Compound & Space group & Theory & Atomic volume [Å³ per atom] & expt. \\
\hline
ordered In0.5Ga0.5O & I4mm & DFT-r2SCAN & 15.7 & - \\
CuLa2O4 & Cmce & r2SCAN+U & 13.7 & volume = 13.63 Å³/atom (diffraction) \\
SnCo2BaN2 & P-1 & DFT-r2SCAN & 18.5 & - \\
NH4CuF3 & Pna2_1 & DFT-r2SCAN & 7.8 & - \\
Mn3ScSi & Fm-3m & DFT-r2SCAN & 15.2 & - \\
NiCu3O5 & P1 & r2SCAN+U & 9.6 & - \\
HfGdLiO4 & Pnma & DFT-r2SCAN & 12.1 & - \\
Fe2Ru2CuGa7 & C2 & DFT-r2SCAN & 13.7 & - \\
Pd5CoSi2 & P-4 & DFT-r2SCAN & 14.0 & - \\
Cm2Zr2O7 & Fd-3m & DFT-r2SCAN & 13.8 & - \\
LiVSiO4 & P4122 & r2SCAN+U & 9.1 & - \\
NiMo5P2 & P-4 & r2SCAN+rVV10 & 13.8 & - \\
GaLiS2 & I-42d & r2SCANh & 20.4 & GaLiS2 (Pna21): volume = 20.01 Å³/atom (diffraction) \\
BeB2O4 & Pna21 & PBE0 & 7.0 & - \\
FeCrGe & P4/nmm & DFT-r2SCAN & 14.2 & - \\
VHfCuO5 & P-1 & DFT-r2SCAN & 11.1 & - \\
Ir4Si3 & I-43d & DFT-r2SCAN & 14.4 & - \\
Fe4S3 & P2_1/m & r2SCAN+rVV10 & 16.4 & - \\
ZrBaO2 & I4/mmm & DFT-r2SCAN & 19.6 & - \\
MoPdBa2Te4 & P1 & DFT-r2SCAN & 34.5 & - \\
TiZrO3 & P2_1 & r2SCAN+U & 10.9 & - \\
Ti2Zr2Fe3Li5O15 & C2/c & DFT-r2SCAN & 10.5 & - \\
In2SrBaSe5 & Pna2_1 & DFT-r2SCAN & 32.5 & - \\
BiAlMnSc2 & P2_1 & r2SCAN+rVV10 & 21.6 & - \\